Calculated properties

1. CaMg2Sb2 (space group P-3m1, no. 164): LDA conduction-band effective mass 0.29 m0
2. CdMgS2 (space group P3m1): PBEsol calculated Eg (direct) 1.898 eV
3. Zr2VCN2 (space group I4mm, no. 107): PBE (remark: doubtful: it includes the strain energy of another functional's geometry) E_form -1.1 eV per atom
4. HfZrAlN3 (space group I4mm): PBEsol ρλ perpendicular to the c-axis 9.700 10⁻¹⁶ Ω m², product of resistivity and electron mean free path along the c direction 65.65 10⁻¹⁶ Ω m², Hill-averaged Poisson ratio 0.207, aggregate compressional wave velocity VP 7.678 km/s, polycrystalline transverse sound velocity 4.666 km/s, ΘD (elastic) 695.6 K
5. matlockite-type SrFBr (space group P4/nmm): HSE06 calculated energy gap 6.4 eV
6. MgCu2-type ZrW2, (110) in-plane biaxial strain of +0.5%: EAM (force field) strain-induced change in total energy 1.073 meV/atom, mean in-plane stress σ∥ (positive = tensile) 1.849 GPa
7. CsCl-type LaCd (space group Pm-3m, no. 221), external pressure of 3 GPa: PBEsol density of states within about 0.2 eV of the Fermi energy 1.212 states/eV per atom, average electron speed at the Fermi level 3.597 10⁵ m/s, Hill shear modulus 18.63 GPa, isotropic Young's modulus in the Voigt–Reuss–Hill (VRH) scheme 50.85 GPa, C11 69.07 GPa, C12 59.55 GPa
8. ordered Mg0.5Zn0.5Se (space group R-3m, no. 166), uniaxially strained by -1.2% along [0001]: PBEsol Hill shear modulus 34.72 GPa, isotropic Young's modulus in the Voigt–Reuss–Hill (VRH) scheme 90.22 GPa, C11 123.8 GPa, C12 53.96 GPa, C13 45.93 GPa
9. TiAg3 (space group P4/mmm, no. 123): EAM (force field) incompressibility 103 GPa
10. TiTaNb2 (space group P4mm, no. 99): PBEsol (remark: without LO-TO splitting) highest Γ-point phonon frequency 234 cm-1
11. Hf2TiC3 (space group P-3m1, no. 164): PET-OMAD-S (machine-learned potential) lowest zone-center optical phonon frequency (negative if imaginary) 115.5 cm-1
12. 3C-SiC (space group F-43m): AM05 (remark: without LO-TO splitting) highest Γ-point phonon frequency 789 cm-1 [observed: highest zone-centre phonon = 797.5 cm⁻¹ (3C (zinc blende), 292 K, FTIR reflectance)]
13. TlSbTe2 (space group R-3m, no. 166): PBEsol Hill shear modulus 22.10 GPa, isotropic Young's modulus in the Voigt–Reuss–Hill (VRH) scheme 55.20 GPa, C11 71.94 GPa, C12 17.07 GPa, C13 27.33 GPa, C33 45.86 GPa
14. rhombohedral AlF3, lattice fixed to that of GaF3: PBE (remark: doubtful) hole effective mass (harmonic mean over directions) 2.417 m0
15. ZnTe (space group F-43m), +1.6% biaxial strain in the (001) plane, other dimensions held: Stillinger-Weber (force field) strain-induced change in total energy 5.125 meV/atom, mean in-plane stress σ∥ (positive = tensile) 1.789 GPa
16. antifluorite Li2Se, (111) in-plane biaxial strain of -2%: PBE+D3(BJ) calculated energy gap 2.8 eV
17. NaCl-type CsF: LDA average volume per atom 24 Å3/atom [observed: volume = 27.11 Å³/atom (diffraction)]
18. LuHgSn (space group F-43m, no. 216): optB88-vdW density of states within about 0.2 eV of the Fermi energy 0.625 states/eV per atom, average electron speed at the Fermi level 5.858 10⁵ m/s
19. B2 SiRu: PBEsol+SOC average volume per atom 12 Å3/atom
20. L12 YAl3: r2SCAN incompressibility 81 GPa
21. cubic CdS (space group F-43m, no. 216), external pressure of 4 GPa: r2SCAN average volume per atom 24 Å3/atom [observed: CdS (F-43m) at ambient pressure: volume = 24.81 Å³/atom (diffraction)]
22. wurtzite BAs (space group P63mc): PBEsol hole effective mass (harmonic mean over directions) 0.296 m0, Hill shear modulus 129.7 GPa, isotropic Young's modulus in the Voigt–Reuss–Hill (VRH) scheme 297.9 GPa, C11 332.3 GPa, C12 59.17 GPa [observed: BAs (cubic, F-43m): shear modulus = 128 GPa, Young's modulus = 388 GPa (single crystal)]
23. TaMo (space group P4/nmm, no. 129): PBEsol average volume per atom 16 Å3/atom
24. ordered Al0.75Ga0.25P (space group P-43m, no. 215): LDA (remark: doubtful: it includes the strain energy of another functional's geometry) E_form -0.6 eV per atom